Q: What does r2SCAN+rVV10 give for HgCd2Te2Se (0 1 0) (Cmc21)?
A: The γ_surf is 0.30 J m-2.

Q: What does r2SCAN+rVV10, averaged at 300 K give for Ca4ZnO5 (I4)?
A: The direction-averaged hole mass is 2.64 m0.

Task: estimate the r2SCAN meta-GGA result for TlBa2SbO6 (Fm-3m).
Answer: rigidity modulus 66 GPa and Young's modulus (Y) 170 GPa

Task: estimate the HSE06 hybrid DFT result for Li2SiTe3 (Cc).
Answer: computed Eg^dir 2.50 eV, computed E_gap with SO coupling 2.07 eV, D_calc 3.97 g/cc and energy above the convex hull of competing phases 11 meV atom⁻¹

Q: What does r2SCAN meta-GGA give for CrTi15N16 (Im-3m)?
A: The bulk elastic modulus is 294 GPa.

Q: What does r2SCAN+rVV10 give for the (105) surface of Zr2Ag (I4/mmm)?
A: The γ_surf is 1.88 J m-2.

Task: estimate the r2SCAN meta-GGA result for KMg2Au3 (0 1 0) (Cmcm).
Answer: γ_surf 0.65 J m-2

Q: What does r2SCAN meta-GGA give for HgCd2O3 (Immm)?
A: The E_f is -0.91 eV per atom.

Q: What does G0W0@r2SCAN give for NaBeAs (P63/mmc)?
A: The computed electronic energy gap Eg in the G0W0 approximation is 2.45 eV.

Q: What does HSE06, as a correction to r2SCAN+rVV10 give for Ga4SnS7 (0 1 0) (Pc)?
A: The ionisation energy calculated with HSE06 is 6.38 eV and the depth of the HSE06 conduction band edge below the vacuum level at the most stable surface is 3.07 eV.

Q: What does r2SCAN meta-GGA give for Ba2Hf3O8 (C2/m)?
A: The hole polaron level above the VBM is 2.20 eV and the self-trapping energy for holes is 0.816 eV.

Q: What does r2SCAN+rVV10 give for CuMg2InS4 (I-42m)?
A: The mean atomic volume is 21.7 Å3/atom.

Task: estimate the r2SCAN+rVV10 result for CeScSb (I4/mmm).
Answer: elongation of the equilibrium crystal shape 1, equilibrium morphology flatness 1.104, area fraction of the dominant facet family in the Wulff shape 41 %, mean surface energy of the equilibrium morphology 1.09 J m-2, nanoparticle formation energy (size 5 nm) -0.726 eV per atom and sphericity of the equilibrium crystal shape 0.95

Task: estimate the r2SCAN+U, scaled to measurement result for Sr2CaTeO6 (P21/c).
Answer: Mn²⁺ luminescence energy from r2SCAN+U 2.27 eV

Q: What does DD-r2SCANH with spin-orbit coupling give for La2Ti2O7 (Cmc21)?
A: The computed band gap is 5.00 eV.
Measurements on La2Ti2O7 (P21) find an optical gap of 4.0 eV.

Task: estimate the r2SCAN meta-GGA result for SrZrP2 (R-3m).
Answer: D_calc 4.32 g/cc, energy above the convex hull of competing phases -28 meV atom⁻¹, cohesive energy 5.00 eV per atom and Fermi-level density of states 0.10 per eV per atom

Task: estimate the r2SCAN meta-GGA result for a neutral In vacancy (V_In) in SrIrIn2 (Cmcm) (In-rich).
Answer: defect formation enthalpy ΔHf 2.09 eV

Task: estimate the HSE06 hybrid DFT result for Sc3InS6 (I41/amd).
Answer: E_f -1.78 eV per atom

Task: estimate the r2SCAN meta-GGA result for HfMoTc (Imma).
Answer: magnetization M 0.00 μB/atom

Q: What does r2SCAN meta-GGA give for HoTa3O9 (P21/m)?
A: The D_calc is 8.86 g/cc and the energy above the convex hull of competing phases is 1 meV atom⁻¹.

Task: estimate the r2SCAN+rVV10 result for KBaVO4 (Pnma).
Answer: mean atomic volume 16.6 Å3/atom
Experiment gives it a volume of 16.99 Å³/atom (diffraction).

Q: What does BEEF-vdW, on RPBE's structures give for the (110) surface of ScRh2Cd (Fm-3m)?
A: The O adsorption energy (BEEF-vdW) is -0.54 eV.

Task: estimate the r2SCAN meta-GGA result for BaSnSb2 (I4/mcm).
Answer: D_calc 6.05 g/cc, energy above the convex hull of competing phases 17 meV atom⁻¹, cohesive energy 3.25 eV per atom and Fermi-level density of states 0.14 per eV per atom

Task: estimate the r2SCAN meta-GGA result for Co2N (Pnnm).
Answer: maximum local moment m_max 1.10 μ_B, volume magnetization μ0M 0.00 T, spin polarization ratio at the Fermi energy (absolute value) 0.00 % and energy change from FM to the most stable non-FM ordering -28 meV per magnetic atom

Q: What does r2SCAN meta-GGA give for LuCuSn (P63mc)?
A: The mean atomic volume is 20.4 Å3/atom.

Task: estimate the r2SCAN meta-GGA result for Lu17MnAl6O36 (1 0 1) (P1) (remark: may be polar).
Answer: γ_surf 1.78 J m-2

Q: What does HSE06 hybrid DFT give for Pr3BiO4Br4 (P4mm) (remark: 4f levels left out)?
A: The computed Eg^dir is 4.80 eV and the computed E_gap with SO coupling is 4.06 eV.

Q: What does r2SCAN+rVV10 give for monoclinic As2Se3 (P21/c)?
A: The computed minimum vertical gap of the isolated monolayer minus its band gap is 0.20 eV, the IP of the freestanding monolayer is 5.68 eV, the vacuum level offset ΔE_vac between the two sides of an isolated layer is 0.00 eV, the computed band gap increase from bulk to freestanding monolayer is 0.55 eV and the isolated-layer net areal moment density m/A is 0 μB per nm².

Q: What does HSE06 hybrid DFT give for Sc2SnO5 (C2/c) (remark: without LO-TO splitting)?
A: The highest Γ-point phonon frequency is 778 1/cm.

Task: estimate the HSE06 hybrid DFT result for La3SnO6 (R-3).
Answer: computed band gap 3.31 eV

Task: estimate the r2SCAN meta-GGA result for La2IrPd3Ge4 (P4mm).
Answer: D_calc 9.28 g/cc, energy above the convex hull of competing phases 4 meV atom⁻¹, cohesive energy 5.16 eV per atom and Fermi-level density of states 0.55 per eV per atom

Task: estimate the r2SCAN meta-GGA result for SrRuO3 (1 0 0) (Pnma).
Answer: γ_surf 1.34 J m-2